r2SCAN meta-GGA gives a (110)-oriented NbW<sub>2</sub>Mo surface (F-43m, no. 216) (6.7 Å slab) a mean nearest-neighbour distance of 2.699 Å, a film thickness measured between the outermost atomic centers of 4.568 Å and a minimum interatomic distance of 2.663 Å.

DFT (PBEsol) gives CaPb<sub>3</sub>Ag<sub>4</sub>Bi<sub>4</sub> (Cm, no. 8) an average bond length from Ca to its 14 closest atoms of 3.487 Å and an average bond length from Pb to its 14 closest atoms of 3.503 Å.

HSE06 hybrid DFT gives Sr<sub>2</sub>SnO<sub>4</sub> (P4<sub>2</sub>/ncm, no. 138) a calculated widest gap in the density of states around E<sub>F</sub> of 4.641 eV and a calculated E<sub>gap</sub> (HOMO-LUMO) of 4.641 eV. Experiment gives Sr2SnO4 (Cmce) an optical gap of 4.6 eV (roughly, at an unstated temperature, by optical absorption).

r2SCAN meta-GGA gives a (100)-oriented Ta<sub>2</sub>Ge surface (Pnma, no. 62) (10.2 Å slab) a DOS within ~0.2 eV of E<sub>F</sub> of 0.533 states/eV per atom.

HISS predicts that the (110) surface of Zr4CrZn3 (P4/mmm) (9.3 Å film) has a DOS within ~0.2 eV of E<sub>F</sub> of 0.355 states/eV per atom, a spin polarisation of the electronic states near the Fermi level of -24.68 % and a maximum atom-resolved spin moment of 3.620 Bohr magnetons.

r2SCAN+D3(BJ)+SOC gives a neutral N interstitial in TaPt4 (C2/m) (30-atom cell, Pt-rich) (remark: doubtful: it includes the strain energy of another functional's geometry) a ΔE<sub>f</sub> of 0.93 eV.

DFT (PBEsol) gives SbP5 (P21/m) an average volume per atom of 20.2 Å3/atom.

OFR2 gives ordered MnFe<sub>2</sub>Mg<sub>0.5</sub>Zn<sub>0.5</sub>N (I4/mmm, no. 139) a net spin moment of 1.52 μB/atom.

DFT (PBEsol) predicts that palladium-site rhenium (RePd) in Pd<sub>3</sub>In (Pm-3m, no. 221) (substitution level 1/24) has a DOS within ~0.4 eV of E<sub>F</sub> of 0.696 states/eV per atom.

HISS predicts that a sheet of Re2SSeTe2 (P-1) (2 layers) has a calculated direct gap E<sub>g</sub>,dir of 1.733 eV and a direction-averaged hole mass m<sub>h</sub> (harmonic mean) of 1.434 m0.

vdW-DF-cx predicts that molybdenum-site vanadium in BaMoO<sub>4</sub> (I4<sub>1</sub>/amd, no. 141) (substitution level 1/8) has a total magnetization of the cell of 1 Bohr magnetons and a maximum atom-resolved spin moment of 0.251 Bohr magnetons.

B1WC predicts that lead-site gallium (GaPb) (site 1 of 2) in Pb<sub>2</sub>HfSnO<sub>6</sub> (R3, no. 146) (substitution level 1/6) has a calculated widest gap in the density of states around E<sub>F</sub> of 1.456 eV, a calculated E<sub>gap</sub> (HOMO-LUMO) of 1.456 eV, a total magnetization of the cell of 1 Bohr magnetons and a maximum atom-resolved spin moment of 0.412 Bohr magnetons.

r2SCAN meta-GGA gives NdOBr (P4/nmm, no. 129) a net spin moment of 1.00 μB/atom.

r2SCAN meta-GGA predicts that a (110)-oriented TiAg<sub>2</sub>Al surface (P4/mmm, no. 123) (6.3 Å slab) has a work function Φ of 4.28 eV.

HSE06 hybrid DFT predicts that a (10-10) film of Mg<sub>3</sub>Y<sub>3</sub>Ir<sub>2</sub>Au (roughly 13 angstroms thick, using the ordered phase's crystallographic axes) has a calculated band gap E<sub>g</sub> of 0.00 eV.

HSE06 hybrid DFT gives gallium-site aluminum (AlGa) in Mg<sub>2</sub>AgGaTe<sub>4</sub> (I-42m, no. 121) (substitution level 1/4) a calculated widest gap in the density of states around E<sub>F</sub> of 2.188 eV and a calculated E<sub>gap</sub> (HOMO-LUMO) of 2.188 eV.

r2SCAN meta-GGA predicts that a (101) film of ZrRh5Al4 (about 9 Å thick (on the ordered crystal's own axes), with Mg for the outermost Al) has a DOS within ~0.2 eV of E<sub>F</sub> of 0.433 states/eV per atom.

HSE06 hybrid DFT gives a (110)-oriented Heusler YAu<sub>2</sub>In surface (Fm-3m, no. 225) (4.9 Å slab) a calculated band gap E<sub>g</sub> of 0.00 eV.

HSE06 hybrid DFT predicts that the (110) surface of Cs2KInCl6 (Fm-3m) (11.5 Å film) has a calculated band gap E<sub>g</sub> of 4.84 eV.

PET-OMat-S (machine-learned potential) gives Zr2NiGe2 (C2/m) a formation enthalpy of -0.80 eV atom⁻¹.

HSE06 hybrid DFT predicts that titanium-site indium (InTi) in L12 TiIr<sub>3</sub> (substitution level 1/8) has a DOS within ~0.4 eV of E<sub>F</sub> of 0.567 states/eV per atom.

DFT (PBEsol) gives the (110) surface of InGa2AlO6 (C2/c) (13.0 Å film) a γ<sub>surf</sub> of 1.03 J m-2.

r2SCAN+SOC gives magnesium-site zinc (ZnMg) in MgZr<sub>2</sub>N<sub>3</sub> (Pnma, no. 62) (substitution level 1/8) (remark: doubtful: it includes the strain energy of another functional's geometry) a substitution energy E<sub>sub</sub> of 2.39 eV.

r2SCAN-L predicts that phosphorus-site selenium (SeP) in ordered MgSiP<sub>0.5</sub>As<sub>1.5</sub> (C2, no. 5) (substitution level 1/4) (remark: doubtful: it includes the strain energy of another functional's geometry) has a substitution energy E<sub>sub</sub> of 0.69 eV.